First-principles data

According to HSE03, SrSnTi2O6 (No. 99) has a calculated direct band gap of 3.127 eV.
At the GFN1-xTB (tight binding) level, Ga4NPAs2 (No. 38) (Imm2-type order, 50% pairs of dissimilar atoms) shows a volume of 20.7 Å3/atom.
At the PET-MAD-S 1.6+D3(BJ) (machine-learned potential) level, HfSnO4 (No. 65) (remark: without LO-TO splitting) shows a highest optical phonon frequency at Γ of 786 1/cm.
When SnO2 (P42/mnm) is measured, the Debye temperature is 555 K (single crystal, from elastic constants, from ultrasonic elastic constants). According to PBEsol, pyrite-type SnO2 (No. 205) has a Debye temperature derived from elastic moduli of 557.8 K.
According to rev-vdW-DF2, WPI (P-6m2) has a mass density of 9.290 g cm⁻³, a mean nearest-neighbour distance of 2.631 Å, a length of lattice vector a of 3.375 Å, a cell parameter along the c axis of 12.39 Å and a W-site bond length averaged over the 6 nearest neighbours of 2.631 Å.
At the AM05 level, Hg3S2Se (P-3m1) shows a calculated bandgap energy of 0.00 eV.
At the HSE03 level, AgCrHfS4 (No. 10) (under uniaxial strain of +1.6% in the [100] direction, other dimensions fixed) shows a largest atomic spin magnetic moment of 3.060 μ_B.
According to r²SCAN+rVV10, TaPt3S6Se2 (No. 10) (remark: doubtful) has a mean density of states in a window of roughly ±0.4 eV centred on EF of 0.316 states/eV per atom.
According to PBEsol, K2TaPO6 (No. 225) has a calculated direct band gap of 2.837 eV.
At the GFN1-xTB (tight binding) level, Al5GaP6 (No. 157) shows a volume of 21.6 Å3/atom.
According to PBEsol, SrMg2N2 (P4mm) (-0.5% uniaxial strain along [100]) has a lowest zone-centre optic mode frequency (negative when imaginary) of 58.79 1/cm, an average ε∞ of 5.702 and an orientationally averaged refractive index in the long-wavelength limit of 2.388.
At the PBEsol level, a 2D slab of ZrTiP2Cl2 (remark: doubtful) shows an electron affinity (EA) of 4.77 eV.
When unstrained AlOCl (Pmmn) is measured, the volume is 16.71 Å³/atom (diffraction). At the r²SCAN+rVV10 level, AlOCl (No. 59) (ε_[100] = -2%, uniaxial) shows a volume of 14.5 Å3/atom.
At the PBEsol level, HfPtS4 (No. 10) (-0.8% biaxial strain parallel to (001)) shows a calculated direct band gap of 0.787 eV.
At the PET-OMat-S (machine-learned potential) level, CaCo2CO (No. 69) (remark: doubtful: it relaxed to a cell whose proportions differ from the given one's by over 8%) shows a volume of 14.2 Å3/atom.
Measurements on unstrained Al2O3 (C2/m) find a volume of 9.37 Å³/atom (diffraction). At the PBEsol level, θ-Al2O3 (ε_[001] = +1.2%, uniaxial) shows a volume of 9.5 Å3/atom.
Experimentally, CaTe (Fm-3m) has an optical gap of 4.1 eV. According to HSE06@PBE, rocksalt CaTe (No. 225) has a calculated bandgap energy of 2.33 eV.
According to PBEsol, CdPbSe2 (P3m1) (on the lattice of CdHgSe2) (remark: without LO-TO splitting) has a highest optical phonon frequency at Γ of 215 1/cm.
As measured, CaLi2 (P63/mmc) has a formation enthalpy of -8.1 kJ/mol, or -0.028 eV per atom (by solution calorimetry). At the MS2 level, CaLi2 (No. 139) shows a formation enthalpy of 0.01 eV atom⁻¹.
At the PET-MAD-S 1.6 (machine-learned potential) level, TaN (No. 194) shows an E − EWZ of -151.2 meV atom⁻¹.
According to PBE, a sheet of Ge2NCl has a mean nearest-neighbour distance of 2.132 Å, a geometric thickness (center to center of the outermost atoms) of 6.476 Å, a length of lattice vector a of 3.356 Å, a unit cell dimension b of 5.184 Å and a Cl-site bond length averaged over the 2 nearest neighbours of 2.498 Å.
According to PET-MAD-S 1.6 (machine-learned potential), TaO2F (P4/mmm) (-1.2% uniaxial strain along [001]) (remark: without LO-TO splitting) has a highest optical phonon frequency at Γ of 527 1/cm.
According to SCAN, PbCdSTe (R3m) has a hole conductivity effective mass (directional harmonic mean) of 0.421 m0.
Measurements on SrSe (Fm-3m) find a smallest direct gap of 4.47 eV (NaCl structure, 2 K, at X). At the LDA level, rock-salt SrSe (Fm-3m) shows a calculated direct band gap of 2.569 eV.